Calculated properties

barium strontium titanium oxide (BaSr2Ti3O9) (space group P-3m1, trigonal), under biaxial strain of +2% in the (0001) plane, other dimensions fixed by PBE -> hole eff. mass (directional harmonic avg.) 1.226 mₑ, E_strain 11.60 meV/atom, ⟨σ_∥⟩ (tension positive) 7.437 GPa
ordered Hf0.25Zr0.75O2 (space group Pmmm, orthorhombic) by PBEsol -> E_f -3.53 eV/atom
Ag (metallic silver) (space group Fm-3m, cubic) by LDA -> average volume per atom 16.0 Å^3/atom; vs lab value: volume = 17.05 Å³/atom (293 K, diffraction)
lanthanum lutetium tantalum oxide (LaLuTa2O8) (space group C2, monoclinic) by PBEsol -> CBM effective mass 1.44 mₑ
SnSi2Ge3 (space group Imm2) by LDA -> maximum first-shell Si–neighbour separation r_max 2.410 Å
Cs2ZnSeSO6 (space group R-3m), +0.5% biaxial strain in the (0001) plane by PBEsol -> average volume per atom 16.9 Å^3/atom
WMo2ReS8 (space group Imm2), +2.4% biaxial strain in the (010) plane by PBE+D3(BJ) -> calculated band gap 0.00 eV
Tl2InBi3 intermetallic (space group P-3m1, trigonal) by PBEsol -> lattice constant a 5.588 Å, cell parameter along the c axis 6.521 Å, calculated density 10.84 g/cm³, average nearest-neighbor distance 3.199 Å
VNbS4 (space group Cmmm), +2% biaxial strain in the (001) plane by PBE -> DOS near E_F (about ±0.2 eV) 0.691 states/eV per atom, spin polarization near the Fermi level 27.53 %, highest spin magnetic moment among all atomic sites 0.953 μ_B, E_strain 8.537 meV/atom, ⟨σ_∥⟩ (tension positive) 3.587 GPa
InI3, sheet by PBE -> minimum optical phonon frequency ω_min at the Γ point (imaginary modes negative) 35.08 cm⁻¹
SnZnSeTe (space group Pm, monoclinic), (001)-plane biaxial strain: -2% by PET-OMat-S (machine-learned potential) -> E_strain 4.067 meV/atom, ⟨σ_∥⟩ (tension positive) -1.097 GPa
potassium lanthanum zirconium oxide (KLaZr2O6) (space group Pmma, orthorhombic), (001)-plane biaxial strain: -1.5% by PBE -> E_strain 5.873 meV/atom, ⟨σ_∥⟩ (tension positive) -4.287 GPa
NbSnS2Se2 (space group P-6m2, hexagonal) by PBE+D3(BJ) -> E_f -0.55 eV/atom
WC-type tantalum monoarsenide, (0001)-plane biaxial strain: +3% by PET-MAD-S 1.6 (machine-learned potential) -> average volume per atom 18.1 Å^3/atom
Sr2TlAsI2 (space group P-6m2, hexagonal), (0001)-plane biaxial strain: +2.25% by PBE -> perpendicular strain ε_⊥ along the (0001) normal -1.240 %
tetragonal strontium zirconium trioxide (space group I4/mcm, tetragonal) by PBE0@PBE -> calculated smallest direct gap 6.405 eV
ordered CdS0.75Se0.25 (space group P-43m, cubic), +2% [110] uniaxial strain by GLLB-SC -> hole eff. mass (directional harmonic avg.) 0.345 mₑ
2H-gallium monoarsenide, -1.6% [1-100] uniaxial strain by GFN1-xTB (tight binding) -> minimum optical phonon frequency ω_min at the Γ point (imaginary modes negative) 46.00 cm⁻¹
titanium tantalum silicide (Ti3TaSi4) (space group Pmmm, orthorhombic) by MACE-MPA-0 (machine-learned potential) -> minimum optical phonon frequency ω_min at the Γ point (imaginary modes negative) 34.89 cm⁻¹
copper iron oxide (CuFe11O17) (space group Cm, monoclinic) by PBE+U -> lattice constant a 10.44 Å, b 6.014 Å, cell parameter along the c axis 12.66 Å, angle β between the conventional lattice vectors a and c 106.1 °
CuS (copper(II) sulphide) (space group P4_2/mmc, tetragonal), at 10 GPa by PET-MAD-S 1.6 (machine-learned potential) -> minimum optical phonon frequency ω_min at the Γ point (imaginary modes negative) 124.6 cm⁻¹
scandium indium aluminum nitride (ScInAl2N4) (space group I-4, tetragonal), (001)-plane biaxial strain: -3% by optB88-vdW -> calculated smallest direct gap 2.783 eV
LiInO2 (space group R-3m) by GW (G0W0 from PBE) -> calculated band gap 3.88 eV; vs lab value: LiInO2 (I41/amd): optical gap = 4.0 eV (from a Tauc plot, at an unstated temperature, by diffuse reflectance, on a powder)
sodium lithium iron selenide (Na3LiFe4Se8) (space group P1, triclinic) by HSE06 -> calculated smallest direct gap 2.198 eV, highest spin magnetic moment among all atomic sites 3.716 μ_B
lithium silver tantalum oxide (LiAgTa2O6) (space group R3, rhombohedral), under biaxial strain of -1.5% in the (0001) plane, other dimensions fixed by MACE-MPA-0 (machine-learned potential) -> E_strain 5.064 meV/atom, ⟨σ_∥⟩ (tension positive) -4.804 GPa
ZrVSe2Te2, two-dimensional crystal, ε_biax = +0.8% in plane by PET-OMat-S (machine-learned potential) -> E_strain 0.893 meV/atom, average in-plane stress (tensile positive) 0.452 N/m
K2ClI (space group R-3m) by GW (G0W0 from PBEsol) -> calculated band gap 6.24 eV
MgCl2 (anhydrous magnesium chloride) (space group Pnnm, orthorhombic) by PBEsol -> Debye characteristic temperature from elastic data 355.9 K
Ru3Co2NiAl6 intermetallic (space group Cmmm, orthorhombic) by r2SCAN -> DOS near E_F (about ±0.4 eV) 0.509 states/eV per atom
ZrSnHf2Si4O16 (space group Immm, orthorhombic), under biaxial strain of -3.6% in the (001) plane, other dimensions fixed by r²SCAN+D3(BJ)-ATM -> hole eff. mass (directional harmonic avg.) 1.524 mₑ, E_strain 54.36 meV/atom, ⟨σ_∥⟩ (tension positive) -26.20 GPa
BaSnCSe (space group R3m, rhombohedral), at 2 GPa by SCAN -> average band velocity magnitude at E_F 2.235 10⁵ m/s
indium gallium aluminum nitride (In2GaAlN4) (space group I-42m, tetragonal) by HSE06@PBE -> calculated band gap 1.66 eV